GGA-PBE gives hexagonal vanadium chromium iridium boride VCrIr<sub>2</sub>B<sub>2</sub> in P-62m, #189 a ΔH<sub>f</sub> of -0.43 eV/atom. HSE06 hybrid DFT predicts that orthorhombic GeSiCSn in Pmn2<sub>1</sub>, #31 (-1% uniaxial strain along [001]) has a theoretical electronic band gap of 0.79 eV. GGA-PBEsol gives Pb3C2Ge in Imm2 a density of states within about 0.2 eV of the Fermi energy of 0.164 states/eV per atom. DFT-LDA gives fluorite-type SnO2 in Fm-3m a cell volume per atom of 10.7 Å³/atom. In experiments on SnO2 (P42/mnm), the volume is 11.92 Å³/atom (diffraction). MACE-MPA-0 (machine-learned potential) gives HgGaSeTe in C2 (remark: doubtful: it relaxed to a cell whose proportions differ from the given one's by over 8%) a cell volume per atom of 35.7 Å³/atom. GGA-PBEsol predicts that trigonal Fe-Pd-Ni compound Fe<sub>2</sub>PdNi in P3m1, #156 (at 15 GPa) (remark: doubtful: a reported test of magnetic order or of stability may not show what is said of it) has a maximum site-projected spin moment of 0.662 μ_B. HSE06 hybrid DFT gives tetragonal niobium vanadium nitride Nb<sub>4</sub>VN<sub>5</sub> in I4/mmm, #139 a theoretical electronic band gap of 0.00 eV. PET-MAD-S 1.6+D3(BJ) (machine-learned potential) gives trigonal hafnium zirconium titanium sulfide HfZrTi<sub>2</sub>S<sub>8</sub> in P3m1, #156 a ΔH<sub>f</sub> of -1.72 eV/atom. GGA-PBEsol predicts that Cs2TiCl6 in Fm-3m (at 6 GPa) (remark: without LO-TO splitting) has a highest phonon wavenumber at q = 0 (without LO–TO splitting) of 350 cm-1. GGA-PBE gives HfSnO4 in Cmmm (+1.6% biaxial strain in the (100) plane) a lowest q = 0 optical phonon frequency ν<sub>opt</sub> (minus sign if imaginary) of 115.9 cm-1 and a direction-averaged optical dielectric constant of 4.622. PBE+D3(BJ) predicts that SiSe2 in Ibam (+1.5% biaxial strain in the (100) plane) has a lattice parameter a of 5.808 Å, a unit cell dimension b of 9.608 Å, a c lattice constant of 5.926 Å, a calculated density of 3.737 g/cc, a nearest-neighbor distance averaged over all atoms of 2.302 Å and a distance from silicon to the closest atom in its first coordination shell of 2.302 Å. Measurements on SiSe2 (Ibam) find a = 5.998, b = 9.669, c = 5.851 Å (diffraction, on the paper's own axes). Measurements on unstrained SiSe2 (Ibam) find a density of 3.65 g/cm³. rev-vdW-DF2 predicts that rhombohedral molybdenum tin sulfide MoSn<sub>2</sub>S<sub>6</sub> in R-3, #148 (-0.5% uniaxial strain along [0001]) has an average strain perpendicular to the loading direction of 0.066 %.